Simulation summary

Calculations on monoclinic Pb3Zn4Te7 (space group No. 8) with HSE yield a volume per atom of 35.6 A^3/atom. With r²SCAN+D3(BJ)-ATM, we obtain for Sc2SbS (space group Pmmn) a volume per atom of 21.6 A^3/atom. With PET-MAD-S 1.6 (machine-learned potential), we obtain for monoclinic Nb2BiS6 (space group No. 12) a volume per atom of 23.9 A^3/atom. Calculations on tetragonal Pt4Cu3Al (space group No. 139) with GGA-PBEsol yield a volume per atom of 13.4 A^3/atom. Calculations on cubic Sr2NH (space group No. 227) with GGA-PBEsol yield a volume per atom of 19.2 A^3/atom. With vdW-DF-cx, we obtain for tetragonal TiNbN2 (space group No. 123) a volume per atom of 10.2 A^3/atom. Calculations on Zr2WTi2C5 (space group R-3m) (at 4 GPa) with HSE12s yield a volume per atom of 10.9 A^3/atom. Calculations on tetragonal MgBi2O6 (space group No. 136) with r²SCAN yield a volume per atom of 12.8 A^3/atom. With r²SCAN+D3(BJ), we obtain for Mg2ScAs2 (space group P-3m1) (-3% biaxial strain in the (10-10) plane) a volume per atom of 19.7 A^3/atom. Calculations on triclinic C6H4S4 (space group No. 2) (pressure: 4.5 GPa) with HSE06+D3 yield a volume per atom of 11.8 A^3/atom. When C6H4S4 (P-1) at ambient pressure is measured, the volume is 14.46 Å³/atom (100 K, diffraction). With MEAM (force field), we obtain for orthorhombic FeCoMn (space group No. 62) (uniaxial strain ε = +1% along [010]) a volume per atom of 11.6 A^3/atom. With DFT-LDA, we obtain for tetragonal Pb2ZrO2Se2 (space group No. 139) a volume per atom of 19.4 A^3/atom.